Task: estimate the rev-vdW-DF2 result for 4H-silicon carbide (initial space group P63mc, form 2).
Answer: volume 10.4 Å3/atom
In the lab, SiC (51-layer polytype, R3m) shows a volume of 10.34 Å³/atom (diffraction).

Task: estimate the SevenNet-l3i5 (machine-learned potential) result for FeTa2Sc (space group P4/mmm).
Answer: volume 17.6 Å3/atom